Within r²SCAN+D3(BJ), a 2D sheet of LiAuI₄ (P2₁/c, monoclinic) (1-layer-thick film) is found to have a computed smallest direct gap of 1.113 eV.
SnSiO₄(0 1 0) (Cmmm, orthorhombic) (13.0 Å slab) was studied in HSE06@PBE, where its computed smallest direct gap equals 3.184 eV.
A 2D sheet of aurous iodide (P4₂/ncm, tetragonal) (1-layer-thick film) was studied in LDA, where its computed smallest direct gap equals 2.003 eV.
Within LDA, a 2D sheet of Ga₃P₃H₂ (R3m, rhombohedral) (thickness of 2 layers) is found to have a computed smallest direct gap of 0.503 eV.
A 2D sheet of tungsten sulfide selenide (C2/m, monoclinic) (thickness of 2 layers) was studied in GLLB-SC, where its computed smallest direct gap equals 2.088 eV. Measurements on WSeS (alloy, P63/mmc) find an optical gap of 1.77 eV (1 layer, micro-photoluminescence peak).
A sheet of SnGeSb4Te8 (C2/m) (2 layers) was studied in LDA, where its computed smallest direct gap equals 0.373 eV.
Within LDA, Pb₂SSe(11-20) (R3m, rhombohedral) (8.4 Å slab) is found to have a computed smallest direct gap of 1.097 eV. As measured, bulk PbS0.5Se0.5 (alloy, Fm-3m) has a band gap of 0.33 eV (300 K).
boron monophosphide (R-3m, rhombohedral) was studied in HSE06, where its computed smallest direct gap equals 3.294 eV. Measurements on BP (F-43m) find a smallest direct gap of 4.25 eV (film, photo- and electroreflectance).
The (100) surface of Mg3SSeTe (Imm2) (4.3 Å film) was studied in r²SCAN (remark: doubtful: the cells may differ in a second way, such as a distortion that only some of them made, so their differences needn't come from the stated change), where its computed smallest direct gap equals 2.992 eV.
The (100) surface of K2MgCl4 (I4/mmm) (4.9 Å film) was studied in HSE06@PBE, where its computed smallest direct gap equals 6.370 eV.
Within PBEsol, InGa₂Sb₂As(11-20) (P3m1, trigonal) (6.5 Å slab) (remark: doubtful: the gap is so narrow that the bands may be crossed or inverted) is found to have a computed smallest direct gap of 0.389 eV.
Within HSE06@PBE, the (001) surface of diamond cubic Si (Fd-3m) (8.2 Å film, hydrogen-capped) is found to have a computed smallest direct gap of 2.154 eV. When bulk Si (diamond, Fd-3m) is measured, the smallest direct gap is 3.35 eV (0 K, at zone centre).
Within HSE06@PBE, the (110) surface of zinc-blende GaP (F-43m) (3.9 Å film) is found to have a computed smallest direct gap of 2.823 eV. When bulk GaP (F-43m) is measured, the smallest direct gap is 2.78 eV (298 K, at zone centre).
A 2D sheet of WMoSe₄ (C2/m, monoclinic) (thickness of 2 layers) was studied in r²SCAN, where its computed smallest direct gap equals 1.522 eV. As measured, bulk WMoSe4 (alloy, P63/mmc) has a smallest direct gap of 1.56 eV (optical absorption at room temperature).
hafnium(IV) selenide(0 0 1) (P2₁/c, monoclinic) (6.6 Å slab) was studied in HSE06@PBE, where its computed smallest direct gap equals 2.279 eV. In the lab, bulk HfSe2 (1T, P-3m1) shows a smallest direct gap of 2.02 eV (reflectivity).
The (110) surface of NaI (Fm-3m) (11.3 Å film) was studied in HSE06, where its computed smallest direct gap equals 4.165 eV. In the lab, bulk NaI (Fm-3m) shows a band gap of 5.9 eV (300 K, Tl-activated scintillator).